Simulation summary

Compound  Symmetry  Case  observed  Functional  Remark  Result
titanium tin selenide TiSnSe4  P-3m1, No. 164  -  -  PBE+D3(BJ)  -  ΔHf -0.7 eV/atom
FeMnSSe  R3m, No. 160  +2.4% biaxial strain in the (10-10) plane  -  PBE  -  net spin moment 1.3 Bohr magnetons per atom
lead calcium tungsten oxide Pb2CaWO6  Fm-3m, No. 225  -  -  PBEsol  -  V/N 14 Å³/atom
chromium tantalum nitride CrTaN2  Cm, No. 8  on the lattice of CrMoN2  -  PBEsol  -  net spin moment 0.1 Bohr magnetons per atom
Ge2As2Te5  P-3m1, No. 164  +2.4% biaxial strain in the (0001) plane  -  rVV10  -  elastic strain energy 7.948 meV/atom; mean in-plane normal stress in the tension-positive convention 1.779 GPa
Zr3Ge3N8  R3  -  -  PBEsol  doubtful  directionally averaged hole effective mass (harmonic mean) 2.506 m0
MnNiP2S6  C2, No. 5  -  -  HSE06  -  largest local spin magnetic moment μ_spin 4.427 μ_B
zirconium molybdenum nitride ZrMoN2  P-6m2, No. 187  +1% biaxial strain in the (0001) plane  -  MACE-MPA-0 (machine-learned potential)  -  elastic strain energy 3.475 meV/atom; mean in-plane normal stress in the tension-positive convention 4.855 GPa
Ni8CN  P4/mmm, No. 123  spins ferromagnetic  -  PBE  -  lattice parameter a 3.736 Å; c 7.462 Å; crystallographic density Dx 7.902 g/cm³; ⟨dNN⟩ 2.014 Å
LiAsF6  R-3, No. 148  on the lattice of LiPF6  -  r²SCAN  -  effective mass of electrons 1.19 m0
Sc-Ni-In compound Sc5Ni2In4  Pbam, No. 55  -  -  PBE  -  ΔHf -0.5 eV/atom
Mg6SSe3Te2  P3m1, No. 156  -  -  PET-OMat-S+D3(BJ) (machine-learned potential)  -  polycrystalline shear modulus in the Voigt-Reuss-Hill approximation 12.10 GPa; Young's modulus E in the Hill approximation 33.34 GPa; stiffness matrix element C11 65.66 GPa; stiffness matrix element C12 40.61 GPa; stiffness matrix element C13 33.14 GPa; stiffness matrix element C33 66.61 GPa
cubic perovskite CsGeI3  -  -  CsGeI3 (phase not stated): band gap = 1.6 eV (298 K, direct, p-type, approximate)  PBEsol0  -  calculated electronic band gap 1.5 eV
NaInClI  R3m, No. 160  at 2 GPa  -  LDA  -  V/N 27 Å³/atom
Ni  -  -  volume = 10.94 Å³/atom (diffraction)  PBE  -  V/N 11 Å³/atom
Be2ZnCdO4  Pm  -0.5% uniaxial strain along [100]  -  HSE06@PBE  -  calculated electronic band gap 3.0 eV
hafnium zirconium titanium nitride Hf2ZrTi2N5  R3m, No. 160  +0.75% biaxial strain in the (0001) plane  -  LDA  -  lattice parameter a 3.115 Å; c 37.55 Å; crystallographic density Dx 9.693 g/cm³; ⟨dNN⟩ 2.177 Å; minimum first-shell coordination distance d_min of Hf 2.201 Å; d_max from Hf to its first coordination shell 2.231 Å
Li2In  Cmcm  -  -  PET-OMat-S (machine-learned potential)  -  V/N 19 Å³/atom
TiC3O8  Cmmm, No. 65  -  -  r²SCAN  -  V/N 9 Å³/atom
Re4S3Se3Te2  P3m1, No. 156  -  -  rev-vdW-DF2  -  V/N 20 Å³/atom
SbGaN2  P3m1  -  -  PBE  doubtful: the cell is unstable against strain in DFT  stiffness matrix element C11 222.3 GPa; stiffness matrix element C12 73.88 GPa; stiffness matrix element C13 7.68 GPa; stiffness matrix element C33 17.31 GPa; stiffness matrix element C44 -7.82 GPa
titanium bismuth lanthanum oxide TiBiLa2O6  R3, No. 146  -  -  CHGNet 0.3.0 (machine-learned potential)  -  B0 78 GPa
FeHf2NbO8  Cmm2  -  -  HSE06  -  net spin moment 0.4 Bohr magnetons per atom
ZnSiO3  Imm2, No. 44  -2% biaxial strain in the (010) plane  -  PBEsol  doubtful  elastic strain energy 12.96 meV/atom